Computed values

rVV10 gives Hf2SnS4Se2 (P-3m1, #164) a computed Eg of 0.4 eV.

DFT-LDA predicts that Ca2MnI6 (P-31m, #162) has a computed Eg of 1.5 eV.

DFT-LDA predicts that Ir2SnPb3 (Pn-3m, #224) (+4.5% shear strain between [001] and [110]) has a computed Eg of 0.0 eV.

rSCAN gives CsRbTe (P4/nmm, #129) a computed Eg of 2.1 eV.

TM predicts that 1T-palladium ditelluride has a computed Eg of 0.0 eV. Measurements on it find a band gap of 0 eV (C6, a metal, no gap).

B1WC predicts that KNaTa2O6 (Fm-3m, #225) (-4.5% biaxial strain in the (001) plane) has a computed Eg of 3.6 eV.

M11-L predicts that Ba2OTe (P4/nmm, #129) has a computed Eg of 2.3 eV. Experiment gives it an optical gap of 3.0 eV (approximate value).

rSCAN predicts that CdAlAsSe (R3m, #160) has a computed Eg of 1.6 eV.

r2SCAN meta-GGA gives AgIrCuAl3 (P2/m, #10) a computed Eg of 0.0 eV.

HISS predicts that MgAl5 (P-62m, #189) (on the lattice of MgGa5) has a computed Eg of 0.0 eV.

HSEsol predicts that CaLaNiCu (Amm2, #38) (-4.5% uniaxial strain along [001], other dimensions held) has a computed Eg of 0.0 eV.

HSEsol+SOC gives W4Mo (P-1, #2) a computed Eg of 0.0 eV.

evGW0@r2SCAN gives C54 RuAl2 (-0.75% uniaxial strain along [010]) a computed Eg of 1.1 eV. Experimentally, unstrained RuAl2 (Fddd) has a band gap of 0.3 eV (polycrystal, 95% dense, Arrhenius fit of resistivity above 500 K).

rVV10 gives VNi2 (I4/mmm, #139) a computed Eg of 0.0 eV.

HSE06 hybrid DFT predicts that ScIn2BN4 (C2/m) has a computed Eg of 1.3 eV.

HSE06 hybrid DFT predicts that Ga3AlBSb5 (Imm2, #44) has a computed Eg of 0.6 eV.